[r2SCAN] AlB2-type ZrB2, uniaxially strained by -0.8% along [1-100]: V/N = 10.2 A^3/atom; vs measured: unstrained ZrB2 (P6/mmm): volume 10.18 Å³/atom (diffraction)
[PBEsol] BaSrTe2 (P4/mmm): wavenumber of the lowest-lying optical phonon at the Brillouin zone centre (negative if imaginary) = 43.18 cm^-1, isotropic average of the lattice thermal conductivity tensor at 300 K = 5.659 W/m-K, κ_lat ⊥ c at 300 K = 5.906 W/m-K, κph ∥ c at 300 K = 5.164 W/m-K, mean κ_lat of the monoisotopic crystal at T = 300 K = 5.774 W/m-K
[TPSSh] Ba2LaRuO6 (P-1) (remark: not the ground state): largest local spin magnetic moment μ_spin = 2.067 μ_B; vs measured: ordered moment 1.96 μB (powder, for Ru, neutron diffraction)
[PBEsol] L12 Pd3Cr, shear strain of +2.25% between the [110] and [001] directions (remark: not the ground state): electronic density of states near the Fermi level (within about 0.2 eV) = 1.312 states/eV per atom, Fermi-surface average of vF = 2.577 10⁵ m/s, electron spin polarization in an energy window around EF = 58.00 %, largest local spin magnetic moment μ_spin = 2.689 μ_B, strain energy per atom = 2.655 meV per atom, τ = 2.672 GPa
[r2SCAN] HgTl2SiSe4 (#121): V/N = 27.7 A^3/atom
[WC] Pb3InO (Pm-3m): electronic density of states near the Fermi level (within about 0.2 eV) = 0.331 states/eV per atom
[PET-OMAD-S (machine-learned potential)] AgAsSnS4 (Imma): V/N = 21.6 A^3/atom
[HSE06] NiSrTeO6 (#149), under biaxial strain of +2.4% in the (0001) plane: calculated smallest valence-to-conduction band gap at the same k-point = 3.107 eV